We ran GW (G₀W₀@PBEsol) on CdLiP (#216) (lattice fixed to that of LiZnP) and found that its calculated direct gap E<sub>g</sub>,dir is 1.967 eV. As measured, unstrained CdLiP (half-Heusler, F-43m) has a band gap of 1.3 eV.

We ran MACE-MPA-0 (machine-learned potential) on LiPdGa6 (P4/mmm) (remark: doubtful: it relaxed to a cell whose proportions differ from the given one's by over 8%) and found that its minimum optical phonon frequency ω<sub>min</sub> at the Γ point (imaginary modes negative) is -52.87 cm⁻¹.

When Cd3Se2Te (P3m1) (+1% biaxial strain in the (0001) plane) is calculated with MACE-MPA-0+D3(BJ) (machine-learned potential) (remark: without LO-TO splitting), the highest-frequency Γ mode without LO–TO splitting is 182 cm⁻¹.

When VTaP<sub>2</sub> (#5) (biaxial ε<sub>∥</sub> = -0.5%, (001) plane) is calculated with DFT-PBEsol, the strain-induced change in total energy is 1.106 meV atom⁻¹ and the mean in-plane stress σ<sub>∥</sub> (positive = tensile) is -2.377 GPa.

We ran WC on Mg<sub>2</sub>SrAs<sub>2</sub> (#164) (remark: doubtful: it includes the strain energy of another functional's geometry) and found that its formation enthalpy is -0.97 eV/atom.

When Ti (Im-3m) is calculated with DFT-PBEsol, the average DOS within approximately ±0.2 eV of the Fermi level is 2.158 states/eV per atom, the average v<sub>F</sub> is 3.088 10⁵ m/s, the isotropically averaged Drude plasma energy is 6.171 eV, the product of resistivity and electron mean free path, averaged over directions is 4.572 10⁻¹⁶ Ω m² and the structural energy difference ΔE relative to the hcp phase is 102.8 meV atom⁻¹. Experimentally, Ti (P63/mmc) has a plasma energy of 2.52 eV (Drude fit by eye to infrared optical constants).

We ran DFT-PBEsol on HfZrNb2O8 (Pm) and found that its minimum distance from Nb to its nearest neighbors is 2.041 Å and its maximum distance from Nb to its first-shell neighbors is 2.179 Å.

When MnO2 (P42nm) (-1.5% biaxial strain in the (001) plane) is calculated with DFT-r2SCAN, the largest atomic spin magnetic moment is 2.695 Bohr magnetons and the mean in-plane stress σ<sub>∥</sub> (positive = tensile) is -6.920 GPa. Measurements on unstrained MnO2 (rutile, P42/mnm) find an ordered moment of 2.34 μB (for Mn, neutron scattering).